DFT results

We ran HSE12s on Ba2O3Zn (Immm) and found that its calculated smallest direct gap is 2.321 eV.
We ran DFT (r2SCAN) on GaSF (R3m) (at 8 GPa) and found that its calculated smallest direct gap is 4.340 eV.
We ran hybrid DFT (HSE06) on AlHKP (P6_3mc) and found that its calculated smallest direct gap is 3.735 eV.
We ran B3LYP on CsKAuP (P21/m) (at 2 GPa) and found that its calculated smallest direct gap is 1.822 eV.
We ran PBEsol+D3(BJ) on AsBiMg2Rb2 (P4mm) and found that its calculated smallest direct gap is 0.513 eV.
We ran DFT (LDA) on GaAl3N4 (P-43m) (+0.75% biaxial strain in the (111) plane) and found that its calculated smallest direct gap is 3.317 eV. Measurements on Al0.75Ga0.25N (alloy, wurtzite, P63mc) find a band gap of 5.25 eV (film, 300 K, deep-UV photoluminescence).
We ran HSE12 on ordered Hg0.25Zn0.75Se0.75Te0.25 (R3m) and found that its calculated smallest direct gap is 1.358 eV.
When As2BeK3Rb (R3m) is calculated with MN15-L, the calculated smallest direct gap is 0.838 eV.
When magnesium metavanadate (MgV2O6) (C2/m) (8 GPa) is calculated with TM, the calculated smallest direct gap is 2.536 eV.
We ran PBE0 on Cd2MgO7Zn4 (Cm) ((001)-plane biaxial strain: +0.5%) and found that its calculated smallest direct gap is 3.163 eV, its E(ε) − E(0) is 0.392 meV per atom and its average in-plane stress (σxx + σyy)/2 (tensile > 0) is 1.167 GPa.
When Au3CsRb2Sb2 (R-3m) (lattice fixed to that of CsRb2Au3As2) is calculated with hybrid DFT (HSE06), the calculated smallest direct gap is 1.529 eV.
When ordered In0.5Ga0.5P (P3m1) is calculated with DFT-PBEsol, the calculated smallest direct gap is 0.609 eV. Experiment gives In0.5Ga0.5P (alloy, F-43m) a band gap of 1.98 eV.
When BiCuOSe (P4/nmm) (6 GPa) is calculated with M05-2X, the calculated smallest direct gap is 4.694 eV.
We ran r2SCAN+rVV10 on FeIn2RuSc2 (Amm2) (+1.2% [100] uniaxial strain) and found that its calculated smallest direct gap is 0.377 eV.
When hexagonal La2O3 (P-3m1) is calculated with r2SCAN0, the calculated smallest direct gap is 6.494 eV. As measured, La2O3 (C-form, Ia-3) has an optical gap of 5.6 eV (film, onset of strong absorption, UV absorption edge).
When ordered Hf0.5Ti0.5S2 (P-3m1) ((0001)-plane biaxial strain: +1.2%) is calculated with HSE06+D3(BJ), the calculated smallest direct gap is 1.232 eV.
We ran B3PW91 on Ca2GeS3 (P-3m1) (lattice fixed to that of Ca2SnS3) and found that its calculated smallest direct gap is 3.049 eV.
When ordered In0.75Ga0.25As0.75Sb0.25 (Pmm2) is calculated with SCAN0, the calculated smallest direct gap is 1.011 eV.
We ran DFT-PBEsol on P4RuSi4 (P1) and found that its calculated smallest direct gap is 1.598 eV.
We ran revM11 on zirconium trisulfide (ZrS3) (P2_1/m) (-1% [100] uniaxial strain) and found that its calculated smallest direct gap is 7.098 eV. Measurements on unstrained ZrS3 (ZrSe3 type, P21/m) find a smallest direct gap of 2.57 eV (single crystal, E perpendicular to b, optical absorption).
When gamma-indium monoselenide is calculated with r2SCANh, the calculated smallest direct gap is 1.246 eV. As measured, it has a smallest direct gap of 1.35 eV (rhombohedral).
When IrLiS2 (R-3m) is calculated with CAM-B3LYP, the calculated smallest direct gap is 5.218 eV.
We ran GW (G0W0@PBE) on 4H-tin disulfide ((0001)-plane biaxial strain: +3%) and found that its calculated smallest direct gap is 1.983 eV. Experiment gives unstrained SnS2 (P-3m1) a smallest direct gap of 2.88 eV (optical measurement).
When cubic cadmium selenide (F-43m) ((110) biaxial strain, ε∥ = +2.4%, ε⊥ = 0) is calculated with hybrid DFT (HSE06), the calculated smallest direct gap is 1.321 eV. Experiment gives unstrained CdSe (zincblende, F-43m) a band gap of 1.7 eV (300 K).
When Al3AsP2 (Imm2) ((100)-plane biaxial strain: +1.5%) is calculated with mBEEF, the calculated smallest direct gap is 2.085 eV.
When SSeTe4Zn6 (I222) is calculated with r2SCAN+rVV10, the calculated smallest direct gap is 1.008 eV.
We ran hybrid DFT (HSE06) on barium metaphosphate (BaP2O6) (P-31m) and found that its calculated smallest direct gap is 7.048 eV.
We ran hybrid DFT (HSE06) on ordered InAs0.25P0.75 (Cm) and found that its calculated smallest direct gap is 1.166 eV.
We ran DFT-PBEsol on KLiCu2Br4 (I222) (-0.5% uniaxial strain along [010]) and found that its calculated smallest direct gap is 2.753 eV.
When K2AlO2F (P-3m1) is calculated with DFT (r2SCAN), the calculated smallest direct gap is 5.339 eV.
When S8Sn3Zr (R-3m) is calculated with rVV10, the calculated smallest direct gap is 0.189 eV.
When ordered MgSe0.4Te0.6 (I-4m2) (+1.6% strain along the [001] axis, no transverse cell relaxation) is calculated with TM, the calculated smallest direct gap is 2.433 eV.